DFT results

At the DFT-r2SCAN level, Cd2SeTe [P4/nmm] shows a unit-cell parameter a of 4.176 Å, a length of lattice vector c of 11.81 Å, a crystal density of 6.956 g/cm3, a mean nearest-neighbour (NN) spacing of 2.829 Å and a minimum nearest-neighbour distance of 2.765 Å.
According to DFT-r2SCAN, Pb_Sb (site 2 of 4) in a sheet of ordered Sb₂Se₁.₅Te₁.₅ (1 in 8) has a unit-cell parameter a of 4.173 Å, a b-axis lattice constant of 7.226 Å, a vertical distance between the top and bottom atoms of 7.218 Å, an average bond length at the dopant site (6 nearest neighbors) of 3.063 Å and a relative change in area per atom of 0.385 %.
According to DFT-r2SCAN, Se substituting for S in PtPS [P213] (1 in 16) has a unit-cell parameter a of 5.852 Å, a mean dopant–nearest-neighbour distance of 2.285 Å and a ΔV_atom/V_atom of 0.544 %.
According to DFT-r2SCAN, O_N (site 2 of 3) in Nb₆CN₅ [P6̄m2] (1 in 20) has a unit-cell parameter a of 2.968 Å, a length of lattice vector c of 17.26 Å, an average bond length at the dopant site (6 nearest neighbors) of 2.261 Å and a ΔV_atom/V_atom of 0.127 %.
According to DFT-r2SCAN, Li_Au (12-fold site) in Au₄AgCu₂ [Pbam] (1 in 16) has a unit-cell parameter a of 5.297 Å, a b-axis lattice constant of 10.25 Å, a length of lattice vector c of 4.255 Å, an average bond length at the dopant site (12 nearest neighbors) of 2.913 Å and a ΔV_atom/V_atom of -0.688 %.
According to DFT-r2SCAN, Ir_Ge in A15 niobium-germanium [Pm3̄n] (12.5% Ir) has a unit-cell parameter a of 5.145 Å, an average bond length at the dopant site (12 nearest neighbors) of 2.882 Å and a ΔV_atom/V_atom of -0.133 %.
According to DFT-r2SCAN, Sn_Ge in Sc₄Ge₃ [I4̄3d] (8.33% Sn) has a unit-cell parameter a of 8.300 Å, an average bond length at the dopant site (8 nearest neighbors) of 2.950 Å and a ΔV_atom/V_atom of 1.602 %.
At the DFT-r2SCAN level, BaRu₂O₆ [Pbam] shows a unit-cell parameter a of 6.053 Å, a b-axis lattice constant of 10.14 Å, a length of lattice vector c of 3.765 Å, a crystal density of 6.261 g/cm3, a mean nearest-neighbour (NN) spacing of 1.997 Å and a minimum nearest-neighbour distance of 1.883 Å.
At the DFT-PBEsol level, Fe_Mo in D019 MoCo₃ (1 in 6) shows a unit-cell parameter a of 5.020 Å, a length of lattice vector c of 4.026 Å, an average bond length at the dopant site (12 nearest neighbors) of 2.491 Å and a ΔV_atom/V_atom of -0.861 %.
According to HSE06+D3, a free-standing 2D crystal of PH₄I [P4/nmm] (1 layer) has a unit-cell parameter a of 7.335 Å.
According to DFT-r2SCAN, Sb_Se in Cu₂InSeS₂ [Cc] (1 in 6) has a unit-cell parameter a of 6.808 Å, a b-axis lattice constant of 11.73 Å, a length of lattice vector c of 6.775 Å, an average bond length at the dopant site (4 nearest neighbors) of 2.611 Å and a ΔV_atom/V_atom of 1.063 %.
At the DFT-HSE06 level, KAsS₃ [P1] shows a unit-cell parameter a of 4.612 Å, a b-axis lattice constant of 7.904 Å and a length of lattice vector c of 7.818 Å.
According to DFT-HSE06, Al_Ge in SrZrGe₂O₇ [C2] (1 in 6) has a unit-cell parameter a of 7.173 Å, a b-axis lattice constant of 8.980 Å, a length of lattice vector c of 4.871 Å, an average bond length at the dopant site (4 nearest neighbors) of 1.763 Å and a ΔV_atom/V_atom of 0.592 %.
According to DFT-r2SCAN, Cs₂TaBr₆ [Fm3̄m] has a unit-cell parameter a of 10.85 Å.
According to DFT-r2SCAN, Ti_Sn in La₄SnSe₃ [I4/mmm] (1 in 4) (remark: doubtful: the run may have ended in a false, metastable or unconverged electronic or spin state) has a unit-cell parameter a of 6.214 Å, a length of lattice vector c of 12.47 Å, an average bond length at the dopant site (6 nearest neighbors) of 3.015 Å and a ΔV_atom/V_atom of -1.222 %.
According to DFT-r2SCAN, LaRhPdSi₂ [I4̄m2] has a unit-cell parameter a of 4.199 Å and a length of lattice vector c of 10.13 Å.
According to r2SCAN+D3(BJ), Sb_Se (site 4 of 4) in 4H-niobium diselenide [P6̄m2] (1 in 24) has a unit-cell parameter a of 3.464 Å, a length of lattice vector c of 25.13 Å, an average bond length at the dopant site (3 nearest neighbors) of 2.853 Å and a ΔV_atom/V_atom of -0.037 %.
According to DFT-PBEsol, MnFe6Pt2Ni [P4mm] (remark: doubtful) has a unit-cell parameter a of 2.655 Å and a length of lattice vector c of 16.87 Å.
When ZnSnO3 (R3c) is measured, a = 5.262, c = 14.003 Å (powder). According to DFT-r2SCAN, LiNbO3-type ZnSnO3 [R3c] has a unit-cell parameter a of 5.280 Å and a length of lattice vector c of 14.04 Å.
According to DFT-r2SCAN, Cl substituting for O (site 2 of 2) in a sheet of CoSb2O3Br2 (1 in 12) (remark: not the ground state) has a unit-cell parameter a of 5.448 Å, a b-axis lattice constant of 8.334 Å, a vertical distance between the top and bottom atoms of 6.058 Å, an average bond length at the dopant site (3 nearest neighbors) of 2.561 Å and a relative change in area per atom of 6.116 %.
According to DFT-HSE06, Be_Ni in γ-nickel orthosilicate (12.5% Be) has a unit-cell parameter a of 8.003 Å, an average bond length at the dopant site (6 nearest neighbors) of 2.016 Å and a ΔV_atom/V_atom of -1.658 %.
According to r2SCAN+rVV10, Ti_W in 2H-tungsten ditelluride (25% Ti) has a unit-cell parameter a of 3.587 Å, a length of lattice vector c of 14.12 Å, an average bond length at the dopant site (6 nearest neighbors) of 2.748 Å and a ΔV_atom/V_atom of 2.101 %.
At the DFT-r2SCAN level, PtNi14Cu [Amm2] shows a unit-cell parameter a of 8.157 Å, a b-axis lattice constant of 4.986 Å and a length of lattice vector c of 8.656 Å.
In experiments on HgCd2 (I4/mmm), a = 3.965, c = 8.607 Å (MoSi2 type). According to DFT-r2SCAN, HgCd₂ [I4/mmm] has a unit-cell parameter a of 3.978 Å, a length of lattice vector c of 8.669 Å, a crystal density of 10.30 g/cm3, a mean nearest-neighbour (NN) spacing of 2.886 Å and a minimum nearest-neighbour distance of 2.881 Å.
At the rVV10 level, ordered In₀.₁₂₅Ga₀.₈₇₅Te₀.₂₅Se₀.₇₅ [P1] shows a unit-cell parameter a of 3.961 Å, a b-axis lattice constant of 6.840 Å and a length of lattice vector c of 16.99 Å.
At the DFT-r2SCAN level, Li_Nb in NbIr₃ [Pm3̄m] (1 in 8) shows a unit-cell parameter a of 3.887 Å, an average bond length at the dopant site (12 nearest neighbors) of 2.748 Å and a ΔV_atom/V_atom of -0.931 %.
According to r2SCAN+rVV10, Mo substituting for Bi in skippenite (Bi2Se2Te) [R-3m] (1 in 14) has a unit-cell parameter a of 4.211 Å, a length of lattice vector c of 29.68 Å, an average bond length at the dopant site (6 nearest neighbors) of 2.763 Å and a ΔV_atom/V_atom of -1.607 %.
According to DFT-PBEsol, hafnium diboride [P3̄m1] has a unit-cell parameter a of 3.127 Å and a length of lattice vector c of 3.448 Å.
As measured, BiSCl (Pnma) has a = 7.7, b = 4, c = 9.87 Å (diffraction, on the paper's own axes). At the r2SCAN+D3(BJ) level, demicheleite-(Cl) (BiSCl) [Pnma] shows a unit-cell parameter a of 7.809 Å, a b-axis lattice constant of 3.989 Å and a length of lattice vector c of 9.921 Å.
At the DFT-r2SCAN level, N_C in Ta₂AlC MAX phase (1 in 8) shows a unit-cell parameter a of 3.069 Å, a length of lattice vector c of 13.94 Å, an average bond length at the dopant site (6 nearest neighbors) of 2.178 Å and a ΔV_atom/V_atom of -0.329 %.
At the DFT-r2SCAN level, As_Se (site 2 of 3) in Tl₂GeSe₃ [P1̄] (1 in 18) shows a unit-cell parameter a of 6.936 Å, a b-axis lattice constant of 7.048 Å, a length of lattice vector c of 8.842 Å, a mean dopant–nearest-neighbour distance of 2.367 Å and a ΔV_atom/V_atom of -1.160 %.
At the DFT-r2SCAN level, Li_Cu (next to 3 Ag and 9 Cu) in Co₂AgCu [P3m1] (11.1% Li) shows a unit-cell parameter a of 2.624 Å, a length of lattice vector c of 25.63 Å, an average bond length at the dopant site (12 nearest neighbors) of 2.632 Å and a ΔV_atom/V_atom of 0.274 %.